{"compound": "4H-Ge", "space_group": "P6_3/mmc, #194", "system": "under +3.6% shear between [1-100] and [11-20]", "method": "HSE06", "remark": "doubtful: the step to a band edge, which was taken from another method's bands, may not hold here", "calculated band gap [eV]": 0.00}
{"compound": "Al2PBi", "space_group": "R3m, #160", "method": "PBE+D3", "calculated band gap [eV]": 0.00}
{"compound": "Ge4S2SeTe", "space_group": "Pm, #6", "system": "ε_[100] = -2%, uniaxial", "method": "HSE06@PBE", "calculated band gap [eV]": 0.99}
{"compound": "zinc-blende CdS", "system": "ε_[111] = +2%, uniaxial", "method": "AM05", "calculated band gap [eV]": 1.20, "experiment": "unstrained CdS (sphalerite, F-43m): band gap = 2.42 eV (298 K)"}
{"compound": "bismuth aluminum oxide BiAlO3", "space_group": "P4mm, #99", "method": "HSE06@PBE", "calculated band gap [eV]": 3.01}
{"compound": "AuMn intermetallic", "space_group": "Pm-3m, #221", "method": "LDA", "remark": "not the ground state", "calculated band gap [eV]": 0.00, "experiment": "AuMn (phase not stated): band gap = 0 eV (metallic, no gap)"}
{"compound": "zinc-blende SiGe", "space_group": "F-43m", "method": "HSE06", "calculated band gap [eV]": 1.15, "experiment": "Si0.5Ge0.5 (alloy, amorphous): optical gap = 1.43 eV (film, hydrogenated a-Si,Ge:H, about 50 at.% Ge, magnetron sputtered, Tauc plot)"}
{"compound": "AlIn2N3", "space_group": "P-3m1", "method": "PBE0", "calculated band gap [eV]": 2.67}
{"compound": "C40 WSi2", "system": "+1% (11-20) biaxial strain", "method": "r2SCAN", "calculated band gap [eV]": 0.15, "experiment": "WSi2 (hexagonal, P6222): band gap = 0.4 eV (film, resistivity vs temperature)"}
{"compound": "barium tantalum iridium oxide Ba2TaIrO6", "space_group": "P4/mmm, #123", "system": "+3% (001) biaxial strain", "method": "r2SCAN", "calculated band gap [eV]": 0.00}
{"compound": "BiSbS3", "space_group": "R3m, #160", "method": "r2SCAN", "calculated band gap [eV]": 0.58}
{"compound": "ordered Hf0.75Zr0.25S2", "space_group": "C2/m, #12", "system": "ε_[001] = +3%, uniaxial", "method": "LDA (VWN)", "calculated band gap [eV]": 0.61}
{"compound": "pyrite-type RuTe2", "system": "+3% (001) biaxial strain, out-of-plane dimension fixed", "method": "PBE+rVV10L", "remark": "doubtful: the gap is so narrow that the bands may be crossed or inverted", "calculated band gap [eV]": 0.14, "experiment": "unstrained RuTe2 (Pa-3): band gap = 0.39 eV (single crystal, optical absorption)"}
{"compound": "calcium silicide CaSi", "space_group": "P6_3/mmc, #194", "method": "PBE+D3(BJ)", "calculated band gap [eV]": 0.00}
{"compound": "ordered Sn0.5Si0.5O2", "space_group": "Cmmm, #65", "method": "PBE0@PBE", "calculated band gap [eV]": 4.78}
{"compound": "barium molybdenum oxide Ba3Mo2O7", "space_group": "I4/mmm, #139", "method": "vdW-DF-cx", "calculated band gap [eV]": 0.00}